| Compound | Space group | Case | experimental value | Method | Remark | Result |
|---|---|---|---|---|---|---|
| CHfMo2N3Ti | #156 | - | - | revTPSS | - | density of states within about 0.2 eV of the Fermi energy 0.666 states/eV per atom |
| molybdenum phosphide | #194 | relaxed from P63/mmc | MoP (P-6m2): band gap = 0 eV (a metal, no gap) | PW91 | - | calculated energy band gap 0.00 eV |
| CrN3Ti2 | #71 | - | - | WC | - | net magnetization 0.31 μ_B/atom |
| Ba2ZrTiO6 | P4/mmm | +0.5% biaxial strain in the (100) plane | - | PET-MAD-S 1.6 (machine-learned potential) | - | frequency of the lowest Γ-point optical mode (negative values denote imaginary frequencies) -298.2 cm-1 |
| HfO6Sr2Ti | #123 | under 6 GPa | - | PET-OMat-S (machine-learned potential) | - | V/N 12.8 Å³/atom |
| CK6Se | #166 | - | - | AM05 | - | V/N 41.6 Å³/atom |
| HfO6Sc2Sn | #148 | under 3 GPa | - | DFT (PBEsol) | doubtful | hole effective mass (harmonic mean over directions) 1.595 m0 |
| FeMnNi6 | #123 | (110) plane strained biaxially by +2.4% | - | PW91 | - | density of states within about 0.2 eV of the Fermi energy 0.797 states/eV per atom; electron spin polarization in an energy window around E_F -39.49 %; maximum local spin moment 3.360 μB |
| w-BN | P63mc | +2% uniaxial strain along [1-100] | unstrained BN (hexagonal, P63/mmc): highest zone-centre phonon = 1370 cm⁻¹ (Lorentz oscillator parameters from literature infrared data) | DFT-LDA | without LO-TO splitting | ω_max(Γ) 1123 cm-1 |
| NiAs-type scandium monotelluride | #194 | +3% (0001) biaxial strain, out-of-plane dimension fixed | - | DFT (PBE) | - | calculated energy band gap 0.00 eV |
| CHf2N | #123 | (001) plane strained biaxially by -0.8% | - | PET-MAD-S 1.6 (machine-learned potential) | without LO-TO splitting | ω_max(Γ) 530 cm-1 |
| BaCs2I6Sn | #83 | - | - | DFT (PBE) | - | hole effective mass (harmonic mean over directions) 0.344 m0 |
| Li2NbO6Sb | #146 | - | - | DFT-LDA | doubtful | hole effective mass (harmonic mean over directions) 2.238 m0 |
| B2NP | #160 | (11-20) plane strained biaxially by +1.6% | - | DFT-LDA | - | frequency of the lowest Γ-point optical mode (negative values denote imaginary frequencies) 303.6 cm-1 |
| Y2Ti2O5Te2 | I4/mmm | at 4 GPa | - | r2SCAN meta-GGA | - | unit-cell parameter a 3.822 Å; lattice constant c 25.76 Å; ρ 5.372 g/cc; mean nearest-neighbour (NN) spacing 2.192 Å; average of the 14 shortest interatomic distances from the Te site 3.462 Å |
| yttrium nickel borocarbide | #139 | (110) plane strained biaxially by +3% | unstrained YNi2B2C (I4/mmm): a = 3.527, c = 10.553 Å (100 K) | DFT (PBEsol) | - | unit-cell parameter a 3.531 Å; lattice constant c 10.62 Å; ρ 6.026 g/cc; mean nearest-neighbour (NN) spacing 1.863 Å; minimum first-shell distance around Ni 2.104 Å; largest Ni–ligand distance in the first coordination shell 2.104 Å |